Crystal	Space group	Functional	Remark	Result	observed
Mg₃P₂	Pn3̄m	HSE06 hybrid DFT	-	computed energy gap 1.75 eV	Mg3P2 (Ia-3): band gap 1.6 eV (approximate value)
AgAlO₂	R3̄m	HSE06@PBE	-	computed energy gap 2.52 eV	band gap 3.2 eV (3-layer polytype, powder, diffuse reflectance)
spinel O₄V₃	-	GGA-PBEsol	-	computed energy gap 0.00 eV	-
FeNi	R3̄m	GGA-PBE	-	magnetic moment per atom 1.59 μ_B/atom	Fe0.5Ni0.5 (alloy, Fm-3m): saturation moment per atom 1.65 μB (magnetisation)
Cr2F5	C2/c	r2SCAN meta-GGA	doubtful: it includes the strain energy of another functional's geometry	enthalpy of formation -2.92 eV atom⁻¹	-
As₂BGa	P3m1	GGA-PBEsol	-	electronic DOS in a window of about ±0.2 eV centered on the Fermi energy 0.060 states/eV per atom; Hill shear modulus 59.72 GPa; polycrystalline Young's modulus (Hill) 147.2 GPa; elastic stiffness c11 166.7 GPa; elastic stiffness c12 53.32 GPa; elastic stiffness c13 36.54 GPa	-
Hf₂O₆SnSr	P4/mmm	HSE06@PBE	-	computed energy gap 3.76 eV	-
LiNbO₃	R3m	GGA-PBE	-	average volume per atom 12.7 Å³/atom	LiNbO3 (R3c): volume 10.63 Å³/atom (293 K, diffraction)